First-principles data

[GFN1-xTB (tight binding)] Mo3SnS8 (P-6m2): computed Eg^dir = 1.152 eV
[GW (G₀W₀@PBE)] MoO3-II: computed Eg^dir = 4.023 eV; vs observed: MoO3 (orthorhombic alpha-MoO3, Pnma): smallest direct gap 3.2 eV (nanostructure, diffuse reflectance spectroscopy)